DFT results

Calculations on a free-standing 2D crystal of BiAsSeTe2 with DFT-r2SCAN yield an ionisation energy of 5.28 eV.
With HSE06@PBE, we obtain for CsNaTa2O6 in P4/mmm a calculated lowest direct bandgap of 4.003 eV.
Calculations on Co21MnMoB6 in F-43m with DFT-PBE yield a mean atomic volume of 9.8 Å³ per atom.
Experimentally, GaAs (F-43m) has an electron mass of 0.067 m_e (bulk). With DFT-r2SCAN, we obtain for wurtzite GaAs a me* of 0.05 m_0.
With DFT-PBEsol, we obtain for a free-standing 2D crystal of TaS2 (on the lattice of TaSe2) (remark: without LO-TO splitting) a top zone-centre optical mode of 356 cm-1.
Calculations on Nb4Mn2Si3Ge2 in Ibam with DFT-PBE yield a formation energy per atom of -0.47 eV per atom.
Calculations on Ge4Si3C in Cm with GFN1-xTB (tight binding) yield a D(E) averaged from about 0.2 eV below to about 0.2 eV above EF of 0.184 states/eV per atom.
In the lab, Ti (Im-3m) shows a density of 4.4 g/cm³ (β, bcc, high-temperature phase) and a = 3.307 Å (beta, bcc (W type), above 900 C). With DFT-PBE, we obtain for Ti in Im-3m a theoretical density of 4.607 g/cc, an avg. NN distance rNN of 2.819 Å, a cell parameter a of 3.256 Å and a shortest interatomic distance involving Ti of 2.819 Å.
Calculations on Y2Al3BN6 in Cm with DFT-r2SCAN (remark: doubtful) yield a me* of 0.54 m_0.
With DFT-PBE, we obtain for MgZr3 in Pm-3m a theoretical density of 5.518 g/cc, an avg. NN distance rNN of 3.165 Å, a cell parameter a of 4.476 Å and an average distance from the Mg site to its 12 nearest neighbors of 3.165 Å.
Calculations on MnK6O4 in P6_3mc (spins alternating (0001) planes) with DFT-r2SCAN yield a mean atomic volume of 18.7 Å³ per atom.
Calculations on HgLi2GeO4 in C222_1 (-1.5% uniaxial strain along [010]) with DFT-PBEsol yield a strain energy of 0.680 meV per atom and a longitudinal stress in uniaxial tension (+) or compression (−) of -1.110 GPa.
Calculations on CoPtFe2 in Pmmm with SevenNet-l3i5 (machine-learned potential) yield a lowest optical-branch frequency at the BZ center (negative for an imaginary mode) of 106.7 cm-1.
Calculations on InNi2Sb3O8 in Ama2 with PBE+U yield a formation energy per atom of -1.56 eV per atom.
Experiment gives AlSb (F-43m) a volume of 28.86 Å³/atom (diffraction). Calculations on wurtzite AlSb in P63mc with RPBE yield a mean atomic volume of 30.9 Å³ per atom.
With DFT-PBE, we obtain for SnSiGe2 in R3m a mean atomic volume of 25.8 Å³ per atom.